{"formula": "NbCrN2", "sg": "P3m1", "xc": "optB86b-vdW", "net spin moment [μB/atom]": 0.4}
{"formula": "manganese monoantimonide", "sg": "P63/mmc", "case": "(10-10) surface plane, 10.3 Å thin film", "xc": "PBEsol", "net spin moment [μB/atom]": 1.6}
{"formula": "Ru2CoPtAl4", "sg": "P4/mmm", "case": "(110) surface plane, 4.2 Å thin film", "xc": "r²SCAN", "net spin moment [μB/atom]": 0.2}
{"formula": "L12 FeNi3", "sg": "Pm-3m", "xc": "LDA", "net spin moment [μB/atom]": 1.1, "measured": "saturation moment per atom = 1.2 μB (Cu3Au type, ordered, approximate)"}
{"formula": "MnFeP2Te6", "case": "sheet", "xc": "PBE", "net spin moment [μB/atom]": 0.3}
{"formula": "hcp cobalt metal", "sg": "P63/mmc", "xc": "LDA (VWN)", "net spin moment [μB/atom]": 1.5, "measured": "saturation moment per atom = 1.72 μB (single crystal, Magnetization curves down to 2.4 K)"}
{"formula": "tripotassium hexafluorocobaltate", "sg": "Fm-3m", "xc": "PBEsol", "net spin moment [μB/atom]": 0.4}
{"formula": "Zn2AlCr3S8", "sg": "R-3m", "xc": "PBE", "net spin moment [μB/atom]": 0.6}
{"formula": "alpha-Sr2CrO4", "sg": "I4/mmm", "case": "(001) surface, 18.8 Å film", "xc": "PBE", "net spin moment [μB/atom]": 0.3}
{"formula": "Cr2F3Cl3", "sg": "R3", "case": "freestanding sheet, 1L nanosheet", "xc": "LDA+U", "net spin moment [μB/atom]": 0.8}
{"formula": "FeCoB2", "sg": "I-4m2", "case": "(100) surface, 5.8 Å film", "xc": "r²SCAN", "net spin moment [μB/atom]": 0.6}
{"formula": "gupeiite (triiron silicide)", "case": "(110) surface plane, 7.9 Å thin film", "xc": "PBEsol", "net spin moment [μB/atom]": 1.5}
{"formula": "BaPbV2Se6", "sg": "P-6m2", "xc": "PBE", "net spin moment [μB/atom]": 0.2}
{"formula": "FeCo3B2", "sg": "Fmm2", "xc": "r²SCAN", "net spin moment [μB/atom]": 1.1}
{"formula": "CoFe", "sg": "Cmmm", "case": "(010) surface plane, 12.0 Å thin film", "xc": "PBEsol", "net spin moment [μB/atom]": 2.2}
{"formula": "VSnS2Se2", "sg": "Pm", "case": "freestanding sheet, 1L nanosheet", "xc": "PBE+D3(BJ)", "net spin moment [μB/atom]": 0.1}